CsCrAs2O7 (P21/c): calculated and measured properties

Volume. Calculations give 15.24 Å³/atom with r2SCAN+U. Measurements give 15.05 Å³/atom (293 K, diffraction).